| Crystal | Symmetry | Theory | Result | lab value |
|---|---|---|---|---|
| Mg2TaN3 | Cmc21 | r2SCAN+rVV10 | lattice thermal conductivity in its best direction at 300 K by the Boltzmann equation in r2SCAN 37.65 W/(m K) | - |
| high-pressure orthorhombic FeP4 | - | r2SCAN+rVV10 | net magnetic moment 0.00 μB per atom | - |
| CdSbS2Br | C2/m | HSE06+D3 | net magnetic moment 0.00 μB per atom | - |
| B1 CdTe | - | r2SCAN+rVV10 | volume 27.7 Å³ per atom | CdTe (F-43m): volume = 34.01 Å³/atom (diffraction) |